DFT results

r2SCAN predicts that o'-P2O5 (Pnma) has a density ρ of 2.87 g/cm³, a decomposition energy (negative if stable) of -250 meV per atom and a cohesive energy per atom of 5.11 eV atom⁻¹. In the lab, it shows a density of 2720 kg/m³ (layer form). In the lab, P4O10 (amorphous) shows a cohesive energy of 1626.8 kcal/mol (298 K, thermochemical). r2SCAN+rVV10 gives NaPt2Al (Cmcm) a bulk modulus of 120 GPa. HSE06 predicts that Bi₁₂ZrO₂₀ (I23) has a calculated band gap of 3.37 eV. r2SCAN gives Ta₄Ru (I4/m) a rigidity modulus of 82 GPa and a modulus of elasticity in tension of 221 GPa. RPBE gives LaFe2Ge2 (I4/mmm) (compare: mixture) a V0 (RPBE) of 18.74 Å3/atom, a RPBE formation energy of -0.413 eV atom⁻¹ and a largest magnetic moment on any atom in GGA-RPBE of 2.52 Bohr magnetons. HSE06 gives BiAs₃O₆ (R-3m) a V/N of 19.0 Å3/atom. r2SCAN predicts that Ni₂₀GaGe₂B₆ (Fm-3m) has a rigidity modulus of 80 GPa and a modulus of elasticity in tension of 216 GPa. r2SCAN gives Mn₅Ga₃Ge₂ (Cmcm) an average vacancy-set energy of 0.54 eV. r2SCAN gives Ra₄Nb₆O₁₃ (I4mm) (remark: the magnetic order is undecided) a magnetic moment per atom of 0.04 μB/atom. r2SCAN+U gives Ba₇BiCu₄Ir₄O₂₄ (P1) a formation energy per atom of -1.77 eV atom⁻¹. r2SCAN gives Nb2SiCAs2 (P-4m2) a V/N of 14.5 Å3/atom. r2SCAN predicts that rock-salt scandium antimonide (Fm-3m) has a magnetic moment per atom of 0.00 μB/atom. r2SCAN gives Rb₂Zn₂ZrSeS₄ (Cmcm) a formation energy per atom of -1.39 eV atom⁻¹. optB86b-vdW predicts that the (001) surface of Zr3Te2 (I4/mmm) has a work function φ of 4.29 eV. r2SCAN+rVV10 gives CsBiMgTeO₆ (P312) a V/N of 19.2 Å3/atom. r2SCAN gives GeSi₃₈BC₃₉As (P1) a rigidity modulus of 199 GPa and a modulus of elasticity in tension of 459 GPa. HSE06 gives DyInS₂ (R-3m) (remark: 4f levels left out) a calculated Eg^dir of 2.55 eV and a calculated band-gap energy (incl. SOC) of 1.49 eV. r2SCAN predicts that RhSi (rhodium silicide) (Pnma) has a density ρ of 7.96 g/cm³, a decomposition energy (negative if stable) of -49 meV per atom, a cohesive energy per atom of 5.90 eV atom⁻¹ and a N(EF) of 0.27 per eV per atom. In the lab, it shows a density of 8.071 g/cm³ (MnP type, X-ray density). r2SCAN gives HfZrOs4Si2 (P4/mmm) a V/N of 14.9 Å3/atom. rev-vdW-DF2 gives Tl₂CaSe₂ (Ibam) a V/N of 32.0 Å3/atom. r2SCAN predicts that Ga2Ti5O3 (R3m) has a magnetic moment per atom of 0.00 μB/atom. r2SCAN gives GdAg₄Ir₃(SO₄)₈ (C2/m) (remark: the magnetic order is undecided) a maximum local magnetic moment of 6.83 Bohr magnetons, a magnetization of 0.13 T and an energy by which FM order is favored over the best competing order of 0.0 meV per magnetic atom. r2SCAN predicts that AlTi₄N₃ (P6₃/mmc) has a bulk modulus of 213 GPa. In experiments on it, the bulk modulus is 216 GPa (powder, synchrotron X-ray diffraction in a diamond anvil cell to 55 GPa). r2SCAN gives the (11-20) surface of Cs4NaSnWO3F9 (P3m1) a specific surface energy of 0.33 J m-2. r2SCAN gives FeV₃N₄(11-22) surface (P6₃/mmc) a specific surface energy of 2.87 J m-2. r2SCAN+rVV10 predicts that AgVTeO5 (P21/c) has a V/N of 13.5 Å3/atom. r2SCAN predicts that MnIrPd (P4/nmm) has a formation energy per atom of -0.33 eV atom⁻¹. HSE06 gives AcOF (R-3m) a calculated band gap of 5.35 eV. r2SCAN gives Pr(SeH)Se (P6₃/m) a density ρ of 5.55 g/cm³ and a decomposition energy (negative if stable) of 54 meV per atom. r2SCAN+rVV10, without spin-orbit coupling, averaged at 300 K, over all directions gives KTbCl₄ (P4/nbm) a ⟨mh*⟩ of 3.44 m_0. r2SCAN predicts that Sc₃Co₇B₂ (R-3m) has a magnetic moment per atom of 0.00 μB/atom. r2SCAN predicts that Cd₁₄TiTe₁₆(001) surface (P-42m) (remark: may be polar) has a specific surface energy of 0.65 J m-2.